Computed values

- KBiHf2O6 in Pmm2: PBEsol (remark: doubtful) directionally averaged hole effective mass (harmonic mean) 1.681 m0
- AgCu3O2 in Cmce, +2% biaxial strain in the (001) plane, other dimensions held: r2SCAN+D3(BJ) directionally averaged hole effective mass (harmonic mean) 0.607 m0
- ordered Cd0.5Zn0.5Se in P-3m1, on the lattice of CdZnTe2: rev-vdW-DF2 directionally averaged hole effective mass (harmonic mean) 1.387 m0
- MnTiO3-I: PBE directionally averaged hole effective mass (harmonic mean) 2.608 m0, maximum atom-resolved spin moment 4.211 μB [experimental value: ordered moment = 4.55 μB (powder, for Mn, 4.2 K, neutron diffraction)]
- InB2N3 in Amm2: rev-vdW-DF2 (remark: doubtful: the gap is so narrow that the bands may be inverted) directionally averaged hole effective mass (harmonic mean) 0.582 m0
- Al2AsSb in P3m1: revPBE (remark: doubtful: the gap is so narrow that the bands may be inverted) directionally averaged hole effective mass (harmonic mean) 0.204 m0
- MgGeSb2 in Pna21, +1% biaxial strain in the (001) plane, other dimensions held: PBE directionally averaged hole effective mass (harmonic mean) 0.085 m0
- defect chalcopyrite CdGa2Te4 in I-4: PW91 directionally averaged hole effective mass (harmonic mean) 0.207 m0
- YScInN3 in C2/m, at 4 GPa: PBEsol directionally averaged hole effective mass (harmonic mean) 0.559 m0
- Hf2IrAgSn2 in R3m, +0.8% uniaxial strain along [1-100]: PBE directionally averaged hole effective mass (harmonic mean) 0.407 m0
- Li2W2O7 in P-1, +2% biaxial strain in the (001) plane: optB88-vdW (remark: doubtful) directionally averaged hole effective mass (harmonic mean) 4.592 m0
- ZrBr4 in P2/c, +3% biaxial strain in the (001) plane, other dimensions held: optB86b-vdW (remark: doubtful) directionally averaged hole effective mass (harmonic mean) 1.777 m0
- Cs2CdPbBr6 in Fm-3m, +2% biaxial strain in the (001) plane: PBE directionally averaged hole effective mass (harmonic mean) 0.500 m0
- NaLiZrMoO6 in R3: PBEsol (remark: doubtful) directionally averaged hole effective mass (harmonic mean) 2.731 m0
- Au2BiSbSe4 in Cc, on the lattice of Au2BiSbS4: PBE+D4 directionally averaged hole effective mass (harmonic mean) 0.725 m0
- SrPbTi2O6 in P4/mmm, -3% biaxial strain in the (001) plane: r²SCAN (remark: doubtful) directionally averaged hole effective mass (harmonic mean) 0.717 m0
- Al2PAs in R3m: PBE+D3(BJ) directionally averaged hole effective mass (harmonic mean) 0.286 m0
- LiSe2NbO7 in Cmcm: r2SCAN+D3(BJ) directionally averaged hole effective mass (harmonic mean) 1.061 m0
- Ga2B2N3As in Pmm2, at 2 GPa: r2SCAN+rVV10 directionally averaged hole effective mass (harmonic mean) 1.181 m0
- ordered Ga0.5Al1.5O3 in R-3: PBEsol (remark: doubtful) directionally averaged hole effective mass (harmonic mean) 1.942 m0
- CdZrO2Br2 in P4mm: PBE+rVV10L (remark: doubtful) directionally averaged hole effective mass (harmonic mean) 1.555 m0
- ScCu2InO4 in P-3m1: mBJ (remark: doubtful) directionally averaged hole effective mass (harmonic mean) 2.215 m0
- YLuSi2O7 in C2, +1.6% biaxial strain in the (001) plane: PBE (remark: doubtful) directionally averaged hole effective mass (harmonic mean) 2.362 m0
- cubic SbRb3: r²SCAN directionally averaged hole effective mass (harmonic mean) 0.971 m0
- ordered Sn0.5Si0.5O2 in F222, -3% biaxial strain in the (001) plane: PBE+D3(BJ) (remark: doubtful) directionally averaged hole effective mass (harmonic mean) 2.042 m0
- ordered Ga0.5Al0.5P in R3m, -1.5% uniaxial strain along [1-100]: GLLB-SC directionally averaged hole effective mass (harmonic mean) 0.312 m0
- cubic CsPbBr3 in Pm-3m, +1.5% biaxial strain in the (001) plane: LDA directionally averaged hole effective mass (harmonic mean) 0.120 m0, average in-plane normal stress (+ tensile, − compressive) 0.921 GPa [experimental value: unstrained CsPbBr3 (Pnma): hole mass = 0.26 m_e (angle-resolved photoelectron spectroscopy)]
- Al6SbAs5 in P3m1: PBEsol directionally averaged hole effective mass (harmonic mean) 0.279 m0
- InAlSe3 in Cm: r²SCAN directionally averaged hole effective mass (harmonic mean) 0.847 m0
- ordered WSe1.75Te0.25 in Cm: GFN1-xTB (tight binding) directionally averaged hole effective mass (harmonic mean) 1.107 m0
- Cd5HgZn2Se8 in P3m1: PBE+D3(BJ) directionally averaged hole effective mass (harmonic mean) 0.166 m0
- Pb2TiSnO6 in P4/mmm: r2SCAN+rVV10 directionally averaged hole effective mass (harmonic mean) 0.509 m0